{"compound": "Tl2ZrS3", "space_group": "P21/m, #11", "system": "titanium replacing zirconium (TiZr), 1 in 4", "method": "HSEsol", "calculated largest eigenvalue gap in the neighborhood of the Fermi level [eV]": 1.194, "calculated energy separation between the highest filled and lowest empty states [eV]": 1.194}
{"compound": "delafossite AgAlO2", "space_group": "R-3m, #166", "method": "HISS", "calculated largest eigenvalue gap in the neighborhood of the Fermi level [eV]": 3.677, "calculated energy separation between the highest filled and lowest empty states [eV]": 3.677, "expt.": "band gap 3.2 eV (3-layer polytype, powder, diffuse reflectance)"}
{"compound": "MgCdZn4Te6", "space_group": "P1, #1", "system": "neutral hydrogen interstitial defect (H_i), 36-atom cell", "method": "HSE06", "calculated largest eigenvalue gap in the neighborhood of the Fermi level [eV]": 1.218, "calculated energy separation between the highest filled and lowest empty states [eV]": 0.763, "total magnetization of the cell [μ_B]": 1, "highest spin moment of any atom [μ_B]": 0.140}
{"compound": "NaCa2AgBr6", "space_group": "R3", "system": "Lu substituting for Ca (site 1 of 2), 1 in 6", "method": "DD-PBE0", "remark": "doubtful: the run may have ended in a false, metastable or unconverged electronic or spin state", "calculated largest eigenvalue gap in the neighborhood of the Fermi level [eV]": 3.809, "calculated energy separation between the highest filled and lowest empty states [eV]": 0.000, "total magnetization of the cell [μ_B]": 0.500, "highest spin moment of any atom [μ_B]": 0.170}
{"compound": "Cd4Hg3Se3Te4", "space_group": "Cm", "method": "HSE06", "calculated largest eigenvalue gap in the neighborhood of the Fermi level [eV]": 0.346, "calculated energy separation between the highest filled and lowest empty states [eV]": 0.346}
{"compound": "MgCd4Zn2Te7", "space_group": "Imm2, #44", "method": "HSE06", "calculated largest eigenvalue gap in the neighborhood of the Fermi level [eV]": 1.796, "calculated energy separation between the highest filled and lowest empty states [eV]": 1.796}
{"compound": "SbSeCl", "space_group": "P63mc, #186", "system": "arsenic replacing selenium (AsSe), 1 in 18", "method": "DSH", "calculated largest eigenvalue gap in the neighborhood of the Fermi level [eV]": 0.996, "total magnetization of the cell [μ_B]": 1, "highest spin moment of any atom [μ_B]": 0.092}
{"compound": "Ga2Al3N5", "space_group": "R3m, #160", "method": "DD-RSH-CAM", "calculated largest eigenvalue gap in the neighborhood of the Fermi level [eV]": 4.938, "calculated energy separation between the highest filled and lowest empty states [eV]": 4.938, "expt.": "Ga2Al3N5 (alloy, P63mc): band gap 5.0 eV (film, 10 K, band-edge photoluminescence peak)"}